Simulation summary

We ran HSE06+D3 on PbBiO2Br (I4mm) and found that its volume is 19.5 Å³ per atom.
Measurements on ZnCN2 (I-42d) find a volume of 13.16 Å³/atom (293 K, diffraction). We ran HSE06+D3 on ZnCN2 (I-42d) and found that its volume is 13.0 Å³ per atom.
When Ba2Ca2P2O (I4/mmm) is calculated with r²SCAN+rVV10, the volume is 25.4 Å³ per atom.
We ran DFT-r2SCAN on Ta4InBi3O16 (P1) and found that its volume is 13.2 Å³ per atom.
When ScLa3O (Pm-3m) is calculated with r²SCAN+rVV10, the volume is 26.6 Å³ per atom.
When Hf3Y5N8 (R-3m) is calculated with DFT-r2SCAN, the volume is 13.3 Å³ per atom.
When NdSb2 (Cmce) is calculated with r²SCAN+rVV10, the volume is 29.3 Å³ per atom.
When Ta2NiMg2O8 (C2/c) is calculated with r²SCAN+U, the volume is 10.9 Å³ per atom.
When AlInTe3 (Cc) is calculated with DFT-r2SCAN, the volume is 35.0 Å³ per atom.
We ran DFT-HSE06 on Ti5La4Si4O22 (C2/m) and found that its volume is 12.1 Å³ per atom.
When AlZn5Ni6 (P2/m) is calculated with DFT-r2SCAN, the volume is 11.6 Å³ per atom.
We ran optB86b-vdW on TiW7 (P4/mmm) and found that its volume is 15.8 Å³ per atom.
We ran r²SCAN+rVV10 on InRh2As (P2_1) and found that its volume is 16.1 Å³ per atom.
When Zn3Ca2SeS4 (I-4m2) is calculated with DFT-HSE06, the volume is 24.5 Å³ per atom.
When IrBa3 (P6_3/mcm) is calculated with DFT-r2SCAN, the volume is 51.3 Å³ per atom.
We ran DFT-r2SCAN on Lu2Li4O5 (Cmmm) and found that its volume is 11.6 Å³ per atom.
Experiment gives Ba2OTe (P4/nmm) a volume of 31.49 Å³/atom (200 K, diffraction). When Ba2OTe (P4/nmm) is calculated with HSEsol, the volume is 31.0 Å³ per atom.
We ran DFT-r2SCAN on In2PtBa (Cmcm) and found that its volume is 27.1 Å³ per atom.
We ran r²SCAN+D4 on TiSBr (Pmmn) and found that its volume is 22.2 Å³ per atom.
When CoNb2 (I4/mcm) is calculated with DFT-r2SCAN, the volume is 15.4 Å³ per atom.
When BaTlIO6 (P312) is calculated with DFT-HSE06, the volume is 16.7 Å³ per atom.
We ran r²SCAN+U on KCu2H3P2O8F2 (C2/m) and found that its volume is 11.0 Å³ per atom.
As measured, AgSr (Pnma) has a volume of 31.64 Å³/atom (diffraction). We ran revTPSS on AgSr (Cmcm) and found that its volume is 31.0 Å³ per atom.
We ran DFT-r2SCAN on Zn3Rh4La2 (Cmce) and found that its volume is 17.9 Å³ per atom.